Simulation summary

monoclinic Ge5Si3 (Cm), -1% isotropic strain within the (010) plane / B3LYP+SOC / calculated minimum direct energy gap: 1.406 eV / energy difference ΔE with respect to the unstrained lattice: 2.518 meV/atom / mean in-plane normal stress in the tension-positive convention: -1.823 GPa
hexagonal AlLuCO (P63mc) / r²SCAN (remark: without LO-TO splitting) / highest phonon wavenumber at q = 0 (without LO–TO splitting): 806 1/cm
rhombohedral AlBiO3, +2.4% isotropic strain within the (11-20) plane / PBEsol / energy difference ΔE with respect to the unstrained lattice: 10.03 meV/atom / mean in-plane normal stress in the tension-positive convention: 5.808 GPa
trigonal Zn2Ag2Sr3P4 (P-3m1) / PBEsol / cell parameter a: 4.243 Å / length of lattice vector c: 15.20 Å / density: 5.138 g/cm3 / average distance from each atom to its closest neighbor: 2.634 Å
cubic rubidium telluride / PBEsol / mean atomic volume: 50 Å³/atom
orthorhombic PdRbCsCl4 (Pmmm) / LC-ωPBE / calculated minimum direct energy gap: 8.931 eV / Hill shear modulus: 6.41 GPa / Young's modulus E in the Hill approximation: 16.02 GPa / ν (Hill average): 0.250 / longitudinal wave speed cL in a polycrystal: 2.495 km/s / aggregate shear-wave velocity VS: 1.441 km/s
orthorhombic MgSrBaAs2 (Cmc21) / PBEsol / min. optical phonon freq. at Γ (imag. as negative): 62.83 1/cm
cubic SrHe2TiF6 (Fm-3m) / r2SCAN+D3(BJ) / min. optical phonon freq. at Γ (imag. as negative): 27.91 1/cm / average ε∞: 2.018 / isotropically averaged refractive index n(λ → ∞): 1.421 / extraordinary minus ordinary refractive index: 0.000
tetragonal GaRh2BaAs (I4mm), +0.5% isotropic strain within the (100) plane / LAK / electronic density of states near the Fermi level (within about 0.2 eV): 0.256 states/eV per atom
tetragonal CdMgSe2 (P-4m2) / PBEsol (remark: without LO-TO splitting) / highest phonon wavenumber at q = 0 (without LO–TO splitting): 308 1/cm
monoclinic HfSn2GeN4 (Cm) / r²SCAN / CBM effective mass: 0.50 m₀
Ag2ZnSiO4 (Pc), +1% uniaxial strain along [001], other dimensions held / r²SCAN (remark: without LO-TO splitting) / highest phonon wavenumber at q = 0 (without LO–TO splitting): 922 1/cm
V2Sn3S7Se3 (P3m1) / rVV10 / E_form: -0.5 eV atom⁻¹
rhombohedral InKCl3 (R3) / r2SCAN+D3(BJ)-ATM / hole effective mass (harmonic mean over directions): 1.444 m₀
tetragonal SnTa2 (I4/mmm) / r²SCAN / density: 14.03 g/cm3 / average distance from each atom to its closest neighbor: 2.896 Å / cell parameter a: 3.543 Å / length of lattice vector c: 9.065 Å / Ta-site bond length averaged over the 14 nearest neighbours: 3.112 Å
Ca4MgS5 (Immm) / r²SCAN / mean atomic volume: 22 Å³/atom
tetragonal YScN2 (P4/nmm) / LDA / B0: 196 GPa
tetragonal Al2CuAuSe4 (I-4), under +2.25% shear between [100] and [001] / SevenNet-0 (machine-learned potential) / energy difference ΔE with respect to the unstrained lattice: 0.806 meV/atom / tangential stress: 0.490 GPa
orthorhombic AlMoO4 (Cmmm), using the MoInO4 cell parameters / HSE06 (remark: without LO-TO splitting) / highest phonon wavenumber at q = 0 (without LO–TO splitting): 673 1/cm
cubic dicobalt silicide (Co2Si) (Fm-3m), -1% isotropic strain within the (001) plane / r2SCAN+rVV10 / total magnetic moment per atom: 0.3 μ_B/atom
hexagonal platinum (Pt) (P63/mmc) / PBEsol / basal-plane resistivity scaling figure of merit (ρ0λ): 3.707 10⁻¹⁶ Ω m² / ρ0λ along c: 7.995 10⁻¹⁶ Ω m² / structural energy difference ΔE relative to the fcc phase: 30.14 meV/atom
β-lithium nitride (P63/mmc) / PBEsol / mean atomic volume: 8 Å³/atom; vs observed: Li3N (P6/mmm): volume = 11.36 Å³/atom (diffraction)
KRbGa2Te4 (I422) / PBEsol / mean atomic volume: 32 Å³/atom
tetragonal CuPt2Hf (I4/mmm) / r²SCAN / density: 16.99 g/cm3 / average distance from each atom to its closest neighbor: 2.781 Å / cell parameter a: 3.998 Å / length of lattice vector c: 7.733 Å / Hf-site bond length averaged over the 12 nearest neighbours: 2.796 Å